DFT results

We ran RPBE on Ni2Mo3O8 in P63mc (compare: mixture) and found that its volume V from the Hammer–Hansen–Nørskov functional (RPBE) is 11.40 Å³ per atom, its ΔE_f (RPBE) is -1.386 eV atom⁻¹ and its highest RPBE on-site magnetic moment is 1.51 μ_B. When Lu7Cr5O18 in P2_1/c, no. 14 (compare: mixture) is calculated with RPBE, the volume V from the Hammer–Hansen–Nørskov functional (RPBE) is 11.59 Å³ per atom, the ΔE_f (RPBE) is -2.670 eV atom⁻¹ and the highest RPBE on-site magnetic moment is 2.35 μ_B. In the lab, LuFeO3 (Pnma) shows a volume of 10.94 Å³/atom (diffraction). When orthorhombic LuFeO3 (compare: mixture) is calculated with RPBE, the volume V from the Hammer–Hansen–Nørskov functional (RPBE) is 11.50 Å³ per atom, the ΔE_f (RPBE) is -2.216 eV atom⁻¹ and the highest RPBE on-site magnetic moment is 3.60 μ_B. We ran RPBE on Ti2B2C in R-3m, no. 166 (compare: mixture) and found that its volume V from the Hammer–Hansen–Nørskov functional (RPBE) is 9.40 Å³ per atom and its ΔE_f (RPBE) is -0.929 eV atom⁻¹. Experimentally, LaAuGe (P63mc) has a volume of 23.45 Å³/atom (diffraction). When LaAuGe in P6_3mc, no. 186 (compare: elements) is calculated with RPBE, the volume V from the Hammer–Hansen–Nørskov functional (RPBE) is 24.78 Å³ per atom and the ΔE_f (RPBE) is -0.874 eV atom⁻¹. When Sc3B5C in P-62m, no. 189 (compare: elements) is calculated with RPBE, the volume V from the Hammer–Hansen–Nørskov functional (RPBE) is 9.85 Å³ per atom and the ΔE_f (RPBE) is -0.749 eV atom⁻¹. In experiments on MgCN2 (R-3m), the formation enthalpy is -60.3 kcal/mol, or -0.654 eV/atom (298 K). We ran RPBE on MgCN2 in R-3m, no. 166 (compare: mixture) and found that its volume V from the Hammer–Hansen–Nørskov functional (RPBE) is 11.63 Å³ per atom and its ΔE_f (RPBE) is -0.493 eV atom⁻¹. Experiment gives KAuO2 (Pmmm) a volume of 15.75 Å³/atom (diffraction). When KAuO2 in Immm, no. 71 (compare: structure) is calculated with RPBE, the volume V from the Hammer–Hansen–Nørskov functional (RPBE) is 22.39 Å³ per atom and the ΔE_f (RPBE) is -0.743 eV atom⁻¹. We ran RPBE on Li3DyS3 in Pm, no. 6 (compare: mixture) (remark: 4f levels left out) and found that its volume V from the Hammer–Hansen–Nørskov functional (RPBE) is 20.47 Å³ per atom and its ΔE_f (RPBE) is -1.564 eV atom⁻¹. When TbRhBi in P6_3mc, no. 186 (compare: structure) is calculated with RPBE (remark: 4f levels left out), the volume V from the Hammer–Hansen–Nørskov functional (RPBE) is 24.03 Å³ per atom and the ΔE_f (RPBE) is -0.671 eV atom⁻¹. We ran RPBE on Fr2GeRnF6 in I4/mmm (compare: mixture) and found that its volume V from the Hammer–Hansen–Nørskov functional (RPBE) is 29.78 Å³ per atom and its ΔE_f (RPBE) is -2.333 eV atom⁻¹. When Ca2BiF7 in Imm2, no. 44 (compare: mixture) is calculated with RPBE, the volume V from the Hammer–Hansen–Nørskov functional (RPBE) is 15.78 Å³ per atom and the ΔE_f (RPBE) is -3.112 eV atom⁻¹. We ran RPBE on Ba3MoO6 in P2_1/c, no. 14 (compare: mixture) and found that its volume V from the Hammer–Hansen–Nørskov functional (RPBE) is 17.74 Å³ per atom and its ΔE_f (RPBE) is -2.391 eV atom⁻¹. In the lab, CdIn2Te4 (I-4) shows a volume of 34.10 Å³/atom (diffraction). When defect chalcopyrite CdIn2Te4 in I-4, no. 82 (compare: elements) is calculated with RPBE, the volume V from the Hammer–Hansen–Nørskov functional (RPBE) is 39.84 Å³ per atom and the ΔE_f (RPBE) is -0.417 eV atom⁻¹. As measured, KOH(H2O)2 (phase not stated) has a formation enthalpy of -251.2 kcal/mol (298.15 K). When KOH·2H2O in P4mm, no. 99 (compare: mixture) is calculated with RPBE, the volume V from the Hammer–Hansen–Nørskov functional (RPBE) is 11.60 Å³ per atom and the ΔE_f (RPBE) is -1.059 eV atom⁻¹. As measured, NbNiB (Cmcm) has a volume of 11.41 Å³/atom (diffraction). We ran RPBE on NbNiB in Cmcm, no. 63 (compare: mixture) and found that its volume V from the Hammer–Hansen–Nørskov functional (RPBE) is 11.46 Å³ per atom and its ΔE_f (RPBE) is -0.580 eV atom⁻¹. When V2B2C in R-3m, no. 166 (compare: mixture) is calculated with RPBE, the volume V from the Hammer–Hansen–Nørskov functional (RPBE) is 8.50 Å³ per atom and the ΔE_f (RPBE) is -0.555 eV atom⁻¹. When CsSrBr3 in Pnma (compare: mixture) is calculated with RPBE, the volume V from the Hammer–Hansen–Nørskov functional (RPBE) is 45.79 Å³ per atom and the ΔE_f (RPBE) is -2.030 eV atom⁻¹. We ran RPBE on KBe4SbO7 in P6_3mc, no. 186 (compare: mixture) and found that its volume V from the Hammer–Hansen–Nørskov functional (RPBE) is 9.46 Å³ per atom and its ΔE_f (RPBE) is -2.113 eV atom⁻¹. We ran RPBE on Li2BiFe3O8 in P4_332, no. 212 (compare: mixture) and found that its volume V from the Hammer–Hansen–Nørskov functional (RPBE) is 12.04 Å³ per atom, its ΔE_f (RPBE) is -1.191 eV atom⁻¹ and its highest RPBE on-site magnetic moment is 3.67 μ_B. When K3Au4 in R-3m (compare: mixture) is calculated with RPBE, the volume V from the Hammer–Hansen–Nørskov functional (RPBE) is 32.63 Å³ per atom and the ΔE_f (RPBE) is -0.346 eV atom⁻¹. When Sn9Si16O30S20 in C2 (compare: mixture) is calculated with RPBE, the volume V from the Hammer–Hansen–Nørskov functional (RPBE) is 22.90 Å³ per atom and the ΔE_f (RPBE) is -1.702 eV atom⁻¹. We ran RPBE on HfIrSi in P-62m, no. 189 (compare: structure) and found that its volume V from the Hammer–Hansen–Nørskov functional (RPBE) is 16.14 Å³ per atom and its ΔE_f (RPBE) is -1.025 eV atom⁻¹. Experimentally, ScNi2Ga (Fm-3m) has a volume of 13.67 Å³/atom (diffraction). When ScNi2Ga in Fm-3m (compare: mixture) is calculated with RPBE, the volume V from the Hammer–Hansen–Nørskov functional (RPBE) is 14.27 Å³ per atom and the ΔE_f (RPBE) is -0.541 eV atom⁻¹. We ran RPBE on Zn2Si2BN5 in P21 (compare: mixture) and found that its volume V from the Hammer–Hansen–Nørskov functional (RPBE) is 9.66 Å³ per atom and its ΔE_f (RPBE) is -0.555 eV atom⁻¹. When CsCu3Se2 in P-3m1, no. 164 (compare: mixture) is calculated with RPBE, the volume V from the Hammer–Hansen–Nørskov functional (RPBE) is 34.01 Å³ per atom and the ΔE_f (RPBE) is -0.488 eV atom⁻¹. When ThIrGe in Pnma, no. 62 (compare: mixture) is calculated with RPBE, the volume V from the Hammer–Hansen–Nørskov functional (RPBE) is 21.07 Å³ per atom and the ΔE_f (RPBE) is -0.890 eV atom⁻¹.